DFT results

r²SCAN predicts that a 2D sheet of Al5 Ga1 Se3 Te3 (remark: doubtful) has a conduction band minimum below the vacuum level of 3.5 eV.
PBE predicts that a (10-10)-oriented surface of hexagonal CdS (3.6 Å film) (remark: doubtful: it includes the strain energy of another functional's geometry) has a specific surface energy of 0.2 J/m^2.
MACE-MPA-0+D3(BJ) (machine-learned potential) predicts that Al1 Ga1 N3 Sc1 (P3m1) has an average volume per atom of 12 Å3/atom.
PBEsol predicts that neutral interstitial Ge in ordered Ge0.3125Si0.6875 (Pm) (32-atom cell) has a maximum host-atom displacement Δr_max of 0.148 Å.
PET-OMat-S (machine-learned potential) predicts that a (100)-oriented surface of Co1 Ni3 (I4/mmm) (6.9 Å film) has a specific surface energy of 2.5 J/m^2.
PBEsol gives a (11-20)-oriented surface of Zr2CSn MAX phase (P63/mmc) (8.4 Å film) an average DOS within approximately ±0.2 eV of the Fermi level of 0.500 states/eV per atom.
PET-OMat-S (machine-learned potential) gives Bi incorporated on the Sn sublattice in Ge1 Se6 Sn2 (P-3m1) (1 in 8) (remark: doubtful: it includes the strain energy of another functional's geometry) a substitution energy E_sub of 0.8 eV.
r²SCAN predicts that TaSi3Ge4 (P-43m) (remark: doubtful) has an average DOS within approximately ±0.4 eV of the Fermi level of 0.364 states/eV per atom.
PBE gives N incorporated on the C sublattice (next to 3 Nb and 3 Ti) in Al2 C2 Nb1 Ti3 (P3m1) (1 in 8) a lattice parameter along the a axis of 3.064 Å, a lattice parameter c of 13.83 Å, an average distance from the dopant site to its 6 nearest neighbors of 2.138 Å and a change in cell volume per atom of -0.567 %.
PBE gives 4H-Ge (P63/mmc) an average volume per atom of 24 Å3/atom. Measurements on Ge (Fd-3m) find a volume of 22.64 Å³/atom (298 K, diffraction).
PBEsol predicts that Si incorporated on the Al sublattice (next to 6 Al, 2 Cu and 4 Ni) in Al2 Cu1 Ni1 (P2/m) (1 in 16) has an average DOS within approximately ±0.4 eV of the Fermi level of 0.374 states/eV per atom.
PBEsol gives O6 Sb1 Sr2 V1 (Fm-3m) a highest spin magnetic moment among all atomic sites of 1.778 μB.
SCAN predicts that a (001)-oriented surface of B1 PbSe (18.3 Å film) has a conduction band minimum below the vacuum level of 3.6 eV. In experiments on PbSe (Fm-3m), the electron affinity is 4.2 eV.
AM05 gives a (11-20)-oriented surface of ordered Mg0.8Cd0.2Se (R3m) (6.4 Å film) (remark: doubtful: it includes the strain energy of another functional's geometry) a specific surface energy of 0.5 J/m^2.
r²SCAN gives hexagonal CdTe (remark: doubtful: it includes the strain energy of another functional's geometry) a ΔEf of -0.6 eV per atom. In the lab, CdTe (zincblende, F-43m) shows a formation enthalpy of -22.1 kcal/mol.
PET-OMat-S (machine-learned potential) gives Zn incorporated on the Al sublattice (site 2 of 2) in Al2 As6 Ga5 P1 (Cm) (1 in 6) a substitution energy E_sub of 0.8 eV.
r²SCAN gives a neutral As monovacancy in As1 Be1 Li1 (P4/nmm) (48-atom cell) a highest spin magnetic moment among all atomic sites of 0.025 μB.
PBE+D3(BJ) predicts that a (110)-oriented surface of Ca1 I1 Sb1 Sr1 (P4/mmm) (9.9 Å film) has a conduction band minimum below the vacuum level of 3.0 eV.
HSE06+D3(BJ) predicts that ZB InAs has a computed widest band gap in the vicinity of the Fermi level of 0.236 eV and a computed HOMO-LUMO gap of 0.236 eV. When it is measured, the band gap is 0.36 eV (zinc blende).
LDA (VWN) predicts that a thin (001)-oriented layer of Co3 Pd2 (about 8 Å thick ({210} on the underlying cubic axes), with Cu for the outermost Pd) has a computed band gap of 0.0 eV.
PBEsol predicts that Al2 In1 O6 Sc1 (Cm) has a computed band gap of 3.4 eV.
HSE06 gives a neutral Sc interstitial in ScInGa2O6 (P-3m1) (30-atom cell) (remark: doubtful) a net μ_spin per cell of 0.333 μB and a highest spin magnetic moment among all atomic sites of 0.025 μB.
r²SCAN gives BaPbSr2Ti4O12 (P4/mmm) (remark: doubtful) a directionally averaged hole effective mass (harmonic mean) of 1.332 m_e.
SevenNet-0 (machine-learned potential) gives Sc incorporated on the Zr sublattice in ordered Zr0.25Ti0.75Si (Pm) (under -2.4% of biaxial strain in the (100) plane (on the ordered crystal's own axes), 1 in 4) a substitution energy E_sub of 0.1 eV.
optB88-vdW gives As substituting for Se (site 1 of 3) in NbMoSe3Te (P3m1) (1 in 12) (remark: doubtful: the cells may differ in a second way, such as a distortion that only some of them made, so their differences needn't come from the stated change) an average DOS within approximately ±0.4 eV of the Fermi level of 0.601 states/eV per atom.
PET-OMat-S (machine-learned potential) gives a neutral P monovacancy in Ga1 P1 (R-3m) (28-atom cell, Ga-rich) an E_form of 1.8 eV.
PBEsol predicts that Al incorporated on the Si sublattice in ordered Si0.25Ge0.75O2 (C2) (1 in 4) has a lattice parameter along the a axis of 7.121 Å, a b-axis lattice constant of 7.107 Å, a lattice parameter c of 7.089 Å, an average distance from the dopant site to its 4 nearest neighbors of 1.745 Å and a change in cell volume per atom of 1.446 %.
PBE gives neutral interstitial O in C15 SrPt2 (24-atom cell) an average DOS within approximately ±0.4 eV of the Fermi level of 0.545 states/eV per atom.
MS2 predicts that Cd6 S5 Te1 (P1) (remark: doubtful) has a directionally averaged hole effective mass (harmonic mean) of 0.380 m_e.
PBEsol predicts that Zr3SnC4 (P-43m) has a directionally averaged hole effective mass (harmonic mean) of 0.927 m_e, a G_Hill of 38.89 GPa, a VRH Young's modulus of 107.1 GPa, a maximum zone-centre phonon frequency ω_max of the modelled cell of 669.1 cm^-1 and a mixing enthalpy with respect to F-43m ZrC and F-43m SnC of 81.78 meV atom⁻¹.
PBEsol gives a (001)-oriented surface of Mg (Fm-3m) (11.3 Å film) (remark: doubtful: it includes the strain energy of another functional's geometry) a specific surface energy of 0.8 J/m^2. Experimentally, Mg (P63/mmc) has a mean surface energy of 0.79 J/m².
PBEsol gives Ba1 Hg1 (Pm-3m) an average DOS within approximately ±0.2 eV of the Fermi level of 0.677 states/eV per atom and a Fermi-surface average of vF of 6.876 10⁵ m/s.